Computed values

Formula  Space group  Theory  Atomic volume [Å3/atom]  measured
CsCa3O  Cmcm  r²SCAN  44.6  -
CaLaGaO4  Pnma  r²SCAN  15.5  CaLaGaO4 (Pna21): volume = 15.49 Å³/atom (diffraction)